{"compound": "tetragonal YScV₂Si₄S₄", "space_group": "I4mm", "system": "+2.4% biaxial strain in the (001) plane", "method": "PET-MAD-S 1.6 (machine-learned potential)", "V/N [Å^3/atom]": 16.6}
{"compound": "monoclinic ZrSiO₄", "space_group": "P2", "measured": "ZrSiO4 (I41/amd): volume 10.99 Å³/atom (diffraction)", "method": "MACE-MPA-0 (machine-learned potential)", "V/N [Å^3/atom]": 17.2}
{"compound": "rhombohedral CuBiF₄", "space_group": "R3̄m", "system": "at 10 GPa", "method": "LAK", "V/N [Å^3/atom]": 12.9}
{"compound": "hexagonal AgCl", "space_group": "P6₃mc", "measured": "AgCl (Fm-3m): volume 21.33 Å³/atom (diffraction)", "method": "PBE+D3", "remark": "doubtful: it relaxed to a cell whose proportions differ from the given one's by over 8%", "V/N [Å^3/atom]": 25.7}
{"compound": "cubic SrF2", "space_group": "Fm-3m", "system": "+2% biaxial strain in the (110) plane", "measured": "unstrained SrF2 (Fm-3m): volume 16.26 Å³/atom (diffraction)", "method": "rSCAN", "V/N [Å^3/atom]": 16.4}
{"compound": "alpha-Si₃N₄", "measured": "volume 10.49 Å³/atom (diffraction)", "method": "PBE", "V/N [Å^3/atom]": 10.7}
{"compound": "θ-TaN", "measured": "volume 10.78 Å³/atom (diffraction)", "method": "PBEsol", "V/N [Å^3/atom]": 10.7}
{"compound": "10H-SiC", "space_group": "P3m1", "system": "+2% uniaxial strain along [1-100]", "measured": "unstrained SiC (P3m1): volume 10.34 Å³/atom (diffraction)", "method": "PET-OMAD-S (machine-learned potential)", "V/N [Å^3/atom]": 10.5}
{"compound": "WO3", "space_group": "Pm-3m", "measured": "WO3 (P21/c): volume 13.22 Å³/atom (diffraction)", "method": "PBEsol", "V/N [Å^3/atom]": 13.7}
{"compound": "orthorhombic LiAgCl₂", "space_group": "Pmn2₁", "method": "PBEsol", "V/N [Å^3/atom]": 22.6}
{"compound": "tetragonal perovskite BaTiO₃", "measured": "volume 12.81 Å³/atom (298 K, diffraction)", "method": "PBEsol", "V/N [Å^3/atom]": 12.8}
{"compound": "cubic SrTiO₃", "system": "at 20 GPa", "measured": "SrTiO3 (Pm-3m) at ambient pressure: volume 11.91 Å³/atom (diffraction)", "method": "PET-OMAD-S (machine-learned potential)", "V/N [Å^3/atom]": 10.7}
{"compound": "monoclinic ordered Hf₀.₈Zr₀.₂O₂", "space_group": "C2/m", "system": "at 5 GPa", "method": "SevenNet-l3i5 (machine-learned potential)", "V/N [Å^3/atom]": 10.8}
{"compound": "cubic InSn₃", "space_group": "Fm3̄m", "method": "PET-MAD-S 1.6 (machine-learned potential)", "V/N [Å^3/atom]": 26.5}
{"compound": "monoclinic In₂O₃", "space_group": "C2/m", "measured": "In2O3 (R-3c): volume 12.61 Å³/atom (diffraction)", "method": "PBEsol", "V/N [Å^3/atom]": 13.2}
{"compound": "InLi7O4", "space_group": "C2/m", "method": "PBE", "V/N [Å^3/atom]": 13.2}
{"compound": "tetragonal ordered Zr₀.₇₅Ti₀.₂₅O₂", "space_group": "P4̄m2", "method": "SevenNet-0+D3(BJ) (machine-learned potential)", "V/N [Å^3/atom]": 11.0}
{"compound": "tetragonal Pd₂NCl", "space_group": "P4₂", "method": "SevenNet-l3i5 (machine-learned potential)", "V/N [Å^3/atom]": 20.1}
{"compound": "trigonal S", "space_group": "P3₁21", "system": "+2.4% biaxial strain in the (11-20) plane", "measured": "unstrained S (Fddd): volume 25.52 Å³/atom (diffraction)", "method": "PBE+D4", "V/N [Å^3/atom]": 23.3}
{"compound": "HfTi2VO8", "space_group": "Pmmm", "system": "-1% uniaxial strain along [001]", "method": "CHGNet 0.3.0 (machine-learned potential)", "V/N [Å^3/atom]": 11.0}
{"compound": "tetragonal Ni₆CuAl", "space_group": "P4/mmm", "method": "EAM (force field)", "V/N [Å^3/atom]": 11.5}
{"compound": "rhombohedral ScBiAl₂O₆", "space_group": "R3", "method": "PBE", "V/N [Å^3/atom]": 10.8}
{"compound": "zincblende CdO", "measured": "CdO (Fm-3m): volume 12.95 Å³/atom (diffraction)", "method": "PBEsol", "V/N [Å^3/atom]": 16.1}
{"compound": "Ba3Sn2", "space_group": "P43212", "system": "-0.5% uniaxial strain along [001]", "method": "PBEsol", "V/N [Å^3/atom]": 37.9}